Task: estimate the PBEsol+D3 result for Cs2AgBiI4Br2 (I4/mmm) (remark: doubtful: it includes the strain energy of another functional's geometry).
Answer: heat of formation -1.25 eV atom⁻¹

Q: What does HSE06 give for AlGaSb2 (Pmn21)?
A: The heat of formation is -0.26 eV atom⁻¹.

Task: estimate the r²SCAN+D3(BJ) result for KNaZnSe2 (C2/c).
Answer: heat of formation -1.15 eV atom⁻¹

Task: estimate the r2SCAN result for HfTaNiSi2 (C2/m).
Answer: heat of formation -0.78 eV atom⁻¹

Task: estimate the PET-OMat-S (machine-learned potential) result for Nb3Si2Ti (Fmm2).
Answer: heat of formation -0.62 eV atom⁻¹

Q: What does r2SCAN give for Ni2PtRu (I-4m2)?
A: The heat of formation is 0.04 eV atom⁻¹.

Q: What does LAK give for Hf2O7PbZr (P21/m) (remark: doubtful: it includes the strain energy of another functional's geometry)?
A: The heat of formation is -3.44 eV atom⁻¹.

Q: What does PET-OMat-S (machine-learned potential) give for AlCu6GaZr4 (Fmm2)?
A: The heat of formation is -0.27 eV atom⁻¹.

Task: estimate the PBEsol result for Ga2S2Se2Zn (P-42m).
Answer: heat of formation -0.67 eV atom⁻¹

Q: What does HSE06 give for SnAgAuInBi (P3m1) (remark: doubtful: it includes the strain energy of another functional's geometry)?
A: The heat of formation is 0.10 eV atom⁻¹.

Q: What does HSE06 give for CaIr2Zn4 (I4/mmm) (remark: doubtful: it includes the strain energy of another functional's geometry)?
A: The heat of formation is -0.30 eV atom⁻¹.

Measurements on NiPt (P4/mmm) find a formation enthalpy of -19 kJ/mol (298 K, calorimetry).
Q: What does r2SCAN give for NiPt (P2/m)?
A: The heat of formation is -0.10 eV atom⁻¹.

Q: What does PET-OMat-S (machine-learned potential) give for AgBaSi (Immm)?
A: The heat of formation is -0.33 eV atom⁻¹.

Q: What does LAK give for Pd8Al (I4/mmm) (remark: doubtful: it includes the strain energy of another functional's geometry)?
A: The heat of formation is -0.22 eV atom⁻¹.

Q: What does MACE-MPA-0 (machine-learned potential) give for Ge2NbSi2Ti (C2)?
A: The heat of formation is -0.46 eV atom⁻¹.

Q: What does PBEsol give for Ag4MgPd4 (I4/mmm)?
A: The heat of formation is -0.19 eV atom⁻¹.

Q: What does SevenNet-0 (machine-learned potential) give for Cr2N4NbW4Zr (I4mm)?
A: The heat of formation is -0.60 eV atom⁻¹.

Q: What does r2SCAN give for YPd2Zn4 (P42/mnm)?
A: The heat of formation is -0.57 eV atom⁻¹.

Q: What does r²SCAN-L give for CaGa5Sc4 (P4/mmm) (remark: doubtful: it includes the strain energy of another functional's geometry)?
A: The heat of formation is -0.56 eV atom⁻¹.

Q: What does PBEsol give for In2Se4Zn (P-42m)?
A: The heat of formation is -0.56 eV atom⁻¹.

Task: estimate the PET-OMat-S (machine-learned potential) result for CoIr2MoSi3Ti2 (Amm2).
Answer: heat of formation -0.77 eV atom⁻¹

Q: What does LAK give for Al4As3Sb (Cm)?
A: The heat of formation is -0.46 eV atom⁻¹.

Task: estimate the r²SCAN+D3(BJ)-ATM result for SnGe (P21).
Answer: heat of formation 0.14 eV atom⁻¹

Q: What does PET-OMat-S (machine-learned potential) give for Sr4Ag6AlGaSn8 (I-42m)?
A: The heat of formation is -0.37 eV atom⁻¹.